With MACE-MPA-0 (machine-learned potential), we obtain for MgPt6Ga in P4/mmm a formation enthalpy of -0.52 eV atom⁻¹.

With MGGAC, we obtain for Os2PuGe2 in #139 an average DOS within approximately ±0.2 eV of the Fermi level of 0.649 states/eV per atom, a spin polarisation in the vicinity of the Fermi level of 1.29 % and a highest spin magnetic moment among all atomic sites of 4.976 Bohr magnetons.

Calculations on Nb6Ta in #139 with GFN1-xTB (tight binding) yield a single-crystal elastic constant C44 of 47.66 GPa, a Poisson's ratio from the Hill-averaged bulk and shear moduli of 0.330, a longitudinal sound speed in the polycrystalline material of 4.222 km/s, a polycrystalline shear wave velocity of 2.125 km/s and a Debye temperature (elastic) of 266.8 K.

With HSE, we obtain for ordered Ga0.375Al0.625P0.125As0.875 in #6 (uniaxially strained by +1.6% along [001], zero transverse strain) a mean nearest-neighbor separation of 2.446 angstrom, a d_min(P–first shell) of 2.402 angstrom and a maximum distance from P to its first-shell neighbors of 2.422 angstrom.

With PET-OMat-S (machine-learned potential), we obtain for Mg2Hg2SSe3 in R3m a minimum optical phonon frequency ω_min at the Γ point (imaginary modes negative) of 20.91 cm^-1.

With PET-OMat-S (machine-learned potential), we obtain for SnNi2Sb in #187 a bulk modulus B0 of 113 GPa.

Calculations on TiFe2In in P4/mmm (spins up-up-down-down) with WC (remark: doubtful: it includes the strain energy of another functional's geometry) yield an energy difference E − E(ferromagnetic start) of 7.466 meV per Fe atom.

With r²SCAN, we obtain for IrPt6Ag3 in P3m1 (remark: doubtful) an average DOS within approximately ±0.2 eV of the Fermi level of 0.948 states/eV per atom.

With MACE-MPA-0 (machine-learned potential), we obtain for FePbSi in Ima2 (remark: not the ground state) a formation enthalpy of 0.34 eV atom⁻¹.

With MACE-MPA-0 (machine-learned potential), we obtain for SnPb6SSe6 in #160 a single-crystal elastic constant C44 of 32.22 GPa, a Poisson's ratio from the Hill-averaged bulk and shear moduli of 0.291, a longitudinal sound speed in the polycrystalline material of 3.123 km/s, a polycrystalline shear wave velocity of 1.696 km/s and a Debye temperature (elastic) of 182.5 K.

With GGA-PBEsol, we obtain for Sr3BaO3 in #44 (+1% (001) biaxial strain, out-of-plane dimension fixed) (remark: doubtful: the gap is so narrow that the bands may be inverted) an electron band mass of 0.23 m_0.

With r²SCAN, we obtain for Ni2YB2 in #70 a volume of 12.2 Å³/atom.

Calculations on W3TaSe6Te2 in #187 with OFR2 yield a computed energy band gap of 0.00 eV.

With PET-OMat-S (machine-learned potential), we obtain for Pt4RhV3 in #38 (at 8 GPa) a volume of 13.9 Å³/atom.

Calculations on ordered MgSe0.125Te0.875 in #42 with GGA-PBEsol (remark: doubtful) yield a hole effective mass (harmonic mean over directions) of 0.740 m_0.

Calculations on Al3Ga5N5As3 in #6 with r²SCAN yield a volume of 15.4 Å³/atom.

With rVV10, we obtain for ReSnS4 in #12 (at 6 GPa) a volume of 19.0 Å³/atom.

Calculations on AgCu7 in Fm-3m with HSE (remark: doubtful: it includes the strain energy of another functional's geometry) yield a formation enthalpy of 0.06 eV atom⁻¹.

With r²SCAN, we obtain for HfIn2Br2I4 in #12 (+1.5% biaxial strain parallel to (100)) an electron band mass of 1.11 m_0.

Calculations on CuFeS2 in I-4 (+4.5% uniaxial strain along [001], other dimensions held) with HSE yield a highest spin magnetic moment among all atomic sites of 3.671 Bohr magnetons. Experimentally, unstrained CuFeS2 (chalcopyrite, I-42d) has an ordered moment of 3.9 μB (for Fe).

With r²SCAN, we obtain for Al4NiRu3 in #65 (uniaxial [001] strain of +1.6%) an a-axis lattice constant of 5.847 angstrom, a lattice parameter b of 11.69 angstrom, a unit-cell parameter c of 3.049 angstrom, a density of 7.490 g/cm³, a mean nearest-neighbor separation of 2.544 angstrom and a d_min(Ni–first shell) of 2.583 angstrom.

Calculations on C10H4Br4N2 in #9 with r2SCAN+D3(BJ)-ATM yield a volume of 15.4 Å³/atom. Measurements on it find a volume of 15.21 Å³/atom (110 K, diffraction).

With PET-OMat-S (machine-learned potential), we obtain for MoTi4 in #87 (uniaxial [100] strain of +1%) a total energy per atom referenced to zero strain of 0.436 meV/atom and a uniaxial stress (tension positive) of 0.845 GPa.

With PET-OMAD-S (machine-learned potential), we obtain for Ga2InP2Sb in #44 (+1.5% biaxial strain parallel to (010)) a volume of 24.6 Å³/atom.